{"formula": "γ-InSe", "sg": "R3m", "case": "+2.4% biaxial strain in the (10-10) plane", "xc": "MACE-MPA-0+D3(BJ) (machine-learned potential)", "mean atomic volume [Å³/atom]": 31.3}
{"formula": "Cd₅MgSe₄Te₂", "sg": "P3m1", "case": "+0.8% [11-20] uniaxial strain", "xc": "PBEsol", "mean atomic volume [Å³/atom]": 29.9}
{"formula": "C14H18Au2Cl4N2", "sg": "C2/m", "case": "+1.5% biaxial strain in the (001) plane", "lab value": "unstrained C14H18Au2Cl4N2 (C2/m): volume 11.88 Å³/atom (298 K, diffraction)", "xc": "PET-OMat-S+D3(BJ) (machine-learned potential)", "mean atomic volume [Å³/atom]": 11.5}
{"formula": "Mg₄S₂SeTe", "sg": "P3m1", "xc": "LDA", "mean atomic volume [Å³/atom]": 25.0}
{"formula": "In₂TaNbO₈", "sg": "P2", "xc": "OFR2", "mean atomic volume [Å³/atom]": 12.1}
{"formula": "Cl (chlorine)", "sg": "Cmce", "case": "under an applied pressure of 3 GPa", "lab value": "Cl (Cmce) at ambient pressure: volume 28.35 Å³/atom (100 K, diffraction)", "xc": "vdW-DF-cx", "mean atomic volume [Å³/atom]": 21.3}
{"formula": "C₈H₁₀N₁₄O₄", "sg": "P-1", "lab value": "volume 9.96 Å³/atom (150 K, diffraction)", "xc": "r2SCAN+D4", "mean atomic volume [Å³/atom]": 9.7}
{"formula": "CSe2", "sg": "Pa-3", "xc": "LDA", "mean atomic volume [Å³/atom]": 25.8}
{"formula": "Pb2Zn3S5", "sg": "R3m", "case": "at 4.5 GPa", "xc": "HSE06", "mean atomic volume [Å³/atom]": 23.2}
{"formula": "In₆WO₁₂", "sg": "R-3", "case": "ε_biax = +0.75% in the (11-20) plane", "lab value": "unstrained In6WO12 (R-3): volume 12.19 Å³/atom (diffraction)", "xc": "PBEsol", "mean atomic volume [Å³/atom]": 12.4}
{"formula": "MoW₆Al", "sg": "R-3m", "xc": "PBEsol", "mean atomic volume [Å³/atom]": 15.5}
{"formula": "hexagonal nickel nitride", "case": "-2% [11-20] uniaxial strain", "xc": "PBEsol", "mean atomic volume [Å³/atom]": 9.5}
{"formula": "51R-silicon carbide", "lab value": "volume 10.34 Å³/atom (51-layer polytype, diffraction)", "xc": "Tersoff (force field)", "mean atomic volume [Å³/atom]": 10.1}
{"formula": "Zr₂PtSiGe", "sg": "I4/m", "xc": "r2SCAN+SOC", "mean atomic volume [Å³/atom]": 17.3}
{"formula": "Sr₃PbSn₂O₉", "sg": "P-3m1", "xc": "SCAN", "mean atomic volume [Å³/atom]": 14.0}
{"formula": "GaAl₅P₆", "sg": "P31m", "xc": "SevenNet-l3i5 (machine-learned potential)", "mean atomic volume [Å³/atom]": 20.9}
{"formula": "BaSrAg2Au2Sn2Se8", "sg": "P2", "case": "+2% biaxial strain in the (001) plane", "xc": "PBEsol", "mean atomic volume [Å³/atom]": 27.2}
{"formula": "Ag₂CaSiS₄", "sg": "Pmn2₁", "xc": "r2SCAN", "mean atomic volume [Å³/atom]": 23.2}
{"formula": "LuBiO₂", "sg": "R-3m", "xc": "SevenNet-l3i5 (machine-learned potential)", "mean atomic volume [Å³/atom]": 17.4}
{"formula": "HgSbAs", "sg": "P3m1", "xc": "HSE06", "remark": "doubtful: it relaxed to a cell whose proportions differ from the given one's by over 8%", "mean atomic volume [Å³/atom]": 27.4}
{"formula": "CeRhIn", "sg": "P-62m", "case": "ε_biax = +1.5% in the (0001) plane", "xc": "PBEsol", "mean atomic volume [Å³/atom]": 21.3}
{"formula": "FeCo5Ga4", "sg": "P4/mmm", "case": "+1.6% biaxial strain in the (100) plane", "xc": "SevenNet-0 (machine-learned potential)", "mean atomic volume [Å³/atom]": 12.0}
{"formula": "C₆N₄ (tetracyanoethylene)", "sg": "P-43m", "xc": "r2SCAN+D3(BJ)", "mean atomic volume [Å³/atom]": 6.4}
{"formula": "Fe", "sg": "Fm-3m", "case": "+1% uniaxial strain along [111]", "lab value": "unstrained Fe (Fm-3m): volume 11.58 Å³/atom (diffraction)", "xc": "PET-OMat-S (machine-learned potential)", "mean atomic volume [Å³/atom]": 10.5}